Simulation summary

[HSE] Ge3 Mg2 O8 (C2/m), wavelength: 589: refractive index n at 589 nm from the HSE06 band structure = 1.78, HSE06 birefringence at 589 nm = 0.052
[r²SCAN] Cu3Au-type PdCu3: r.m.s. velocity on the Fermi surface = 8.03 10⁵ m/s, intraband plasma frequency for a-axis polarisation = 7.23 eV, plasma frequency for light polarized along b = 7.23 eV, plasma frequency along the c axis = 7.23 eV
[r2SCANh] Ag1 Hf1 Rb1 Te3 (P2_1/m): average volume per atom = 33 Å³/atom; vs measured: volume 31.51 Å³/atom (diffraction)
[r²SCAN] B4 Mn1 V1 W2 (Pmm2): average volume per atom = 10 Å³/atom
[r2SCAN+rVV10] As2 S5 Tl4 (20-1) surface (Cm): surface energy γ = 0.2 J m⁻²
[r²SCAN] Ca1 N2 Sn1 (Pna2_1): crystal density = 4.70 g/cm^3, formation energy ΔE_cp relative to the most competing phases = 25 meV per atom, energy of cohesion = 4.31 eV per atom
[r²SCAN] Al1 B2 W2 (111) surface (Cmmm): work function φ = 4.7 eV
[r²SCAN] Al2 Ga2 Sr1 (I4/mmm): enthalpy of formation = -0.4 eV per atom
[PBE0, of the electrons alone, at long wavelengths] Ag1 F4 Y1 (P4/mmm): n_max − n_min = 0.004, refractive index = 1.557
[r²SCAN] Sc5SiSe5 (C2/m): average volume per atom = 22 Å³/atom
[r2SCAN+rVV10] As1 Sb1 Se3 (Pnma): enthalpy of formation = -0.2 eV per atom
[r2SCAN+rVV10] Cd4ZnTe5 (I-4), temperature: 300: c-axis lattice thermal conductivity at 300 K from the Boltzmann transport equation with r2SCAN = 3.68 W m-1 K-1
[r2SCAN+rVV10] S3 Se1 Zn4 (P-43m): modulus of rigidity = 34 GPa, E = 88 GPa
[r2SCAN+U] LTO Nd2NiO4: B_0 = 154 GPa
[r²SCAN] Ca2ZnGa7 (C2): net magnetic moment μ = 0.0 Bohr magnetons per atom
[a learned potential, harmonic, on a structure that the potential relaxed and DFT didn't] Ag4 Ba1 Te3 (Cmcm), element: Te: MLIP-predicted lowest ω_opt(Γ) (< 0 if imaginary) = 9 cm^-1, ω_max(Γ) (MLIP, no LO-TO splitting) = 148 cm^-1, lowest phonon frequency at cell-doubling wavevectors from a machine-learning potential (negative if imaginary) = -9 cm^-1, most negative phonon frequency (MLIP, 0 if no imaginary modes) = -9 cm^-1, upper limit of the phonon spectrum predicted by an ML potential = 148 cm^-1